{"formula": "BaBiPt", "sg": "P2_13, no. 198", "xc": "PBE", "incompressibility [GPa]": 44}
{"formula": "In4SbAs3", "sg": "P-43m", "xc": "PBE+D3", "incompressibility [GPa]": 48}
{"formula": "CMoNTi", "sg": "P4/mmm, no. 123", "xc": "PET-OMat-S (machine-learned potential)", "incompressibility [GPa]": 284}
{"formula": "Bi2FeInO6", "sg": "R3, no. 146", "xc": "PET-OMat-S (machine-learned potential)", "incompressibility [GPa]": 99}
{"formula": "GaIn3SSe3", "sg": "P3m1, no. 156", "xc": "PBE+D3(BJ)", "incompressibility [GPa]": 29}
{"formula": "Co", "sg": "Fm-3m", "xc": "revPBE", "incompressibility [GPa]": 196, "expt.": "bulk modulus = 187 GPa (fcc)"}
{"formula": "A-type O3Y2", "xc": "PBEsol", "incompressibility [GPa]": 151, "expt.": "O3Y2 (C-type cubic bixbyite, Ia-3): bulk modulus = 147 GPa (powder, high-pressure XRD)"}
{"formula": "Cd2Mg2S3Te", "sg": "P3m1, no. 156", "xc": "MACE-MPA-0 (machine-learned potential)", "incompressibility [GPa]": 45}
{"formula": "MnNiO7V2", "sg": "C2, no. 5", "xc": "SevenNet-l3i5 (machine-learned potential)", "remark": "not the ground state", "incompressibility [GPa]": 107}
{"formula": "zincblende CdTe", "xc": "PET-OMAD-S (machine-learned potential)", "incompressibility [GPa]": 41, "expt.": "bulk modulus = 42 GPa (zincblende)"}
{"formula": "Ba2HfNbO6", "sg": "P4/mmm, no. 123", "xc": "SevenNet-0 (machine-learned potential)", "incompressibility [GPa]": 155}
{"formula": "AlO3Sc", "sg": "C2/m, no. 12", "xc": "MACE-MPA-0+D3(BJ) (machine-learned potential)", "incompressibility [GPa]": 170, "expt.": "AlO3Sc (GdFeO3-type perovskite, Pnma): bulk modulus = 218 GPa (isothermal, from high-pressure compression)"}
{"formula": "AlGa2LuO6", "sg": "Cm, no. 8", "xc": "SevenNet-l3i5 (machine-learned potential)", "incompressibility [GPa]": 141}
{"formula": "Co2MoTi3", "sg": "Fmm2, no. 42", "xc": "EAM (force field)", "remark": "doubtful: it relaxed to a cell whose proportions differ from the given one's by over 8%", "incompressibility [GPa]": 150}
{"formula": "ilmenite-type O3SiZn", "sg": "R-3, no. 148", "xc": "rigid-ion Morse (force field)", "incompressibility [GPa]": 199, "expt.": "bulk modulus = 216 GPa (powder, static compression to 12 GPa)"}
{"formula": "O2SeZn3", "sg": "Imm2, no. 44", "xc": "MACE-MPA-0 (machine-learned potential)", "incompressibility [GPa]": 94}
{"formula": "CO4Sn", "sg": "Cc, no. 9", "xc": "PBE", "incompressibility [GPa]": 43}
{"formula": "fcc Ti", "xc": "PBEsol", "incompressibility [GPa]": 114, "expt.": "Ti (P63/mmc): bulk modulus = 106.4 GPa (polycrystal, 293 K, resonant ultrasound spectroscopy)"}
{"formula": "trigonal Te", "sg": "P3_121, no. 152", "xc": "PBE+D4", "incompressibility [GPa]": 38, "expt.": "bulk modulus = 23 GPa (measurement temperature between 1 and 300 K)"}
{"formula": "As4Ca3SrZn2", "sg": "Amm2, no. 38", "xc": "PET-MAD-S 1.6 (machine-learned potential)", "incompressibility [GPa]": 38}
{"formula": "trigonal LiNbO3", "xc": "PET-OMat-S (machine-learned potential)", "incompressibility [GPa]": 105, "expt.": "bulk modulus = 112 GPa"}
{"formula": "Al", "sg": "Fm-3m, no. 225", "xc": "RPBE", "incompressibility [GPa]": 76, "expt.": "bulk modulus = 70 GPa (approximate)"}
{"formula": "As3In6NP2", "sg": "P31m, no. 157", "xc": "GFN1-xTB (tight binding)", "incompressibility [GPa]": 59}
{"formula": "rock-salt InN", "sg": "Fm-3m", "xc": "r2SCAN", "incompressibility [GPa]": 186, "expt.": "bulk modulus = 170 GPa"}
{"formula": "rock-salt LaSb", "sg": "Fm-3m", "xc": "PET-OMat-S (machine-learned potential)", "incompressibility [GPa]": 50, "expt.": "bulk modulus = 71.5 GPa (powder, high-pressure X-ray diffraction)"}
{"formula": "CoFe4Mn2Ni", "sg": "R3m, no. 160", "xc": "MACE-MPA-0 (machine-learned potential)", "incompressibility [GPa]": 140}
{"formula": "NNbO3Zr", "sg": "P2_1, no. 4", "xc": "MACE-MPA-0 (machine-learned potential)", "incompressibility [GPa]": 176}
{"formula": "TaNb2C3", "sg": "Cm", "xc": "SevenNet-0 (machine-learned potential)", "incompressibility [GPa]": 305}
{"formula": "In4TeSe2S", "sg": "P3m1", "xc": "r²SCAN+rVV10", "incompressibility [GPa]": 27}
{"formula": "cubic Br3CsSn", "sg": "Pm-3m, no. 221", "xc": "r2SCAN", "incompressibility [GPa]": 22}
{"formula": "Ba2O6SnZr", "sg": "P4/mmm, no. 123", "xc": "PBEsol", "incompressibility [GPa]": 157}
{"formula": "AgS2Sc", "sg": "R3m, no. 160", "xc": "PBE", "incompressibility [GPa]": 68}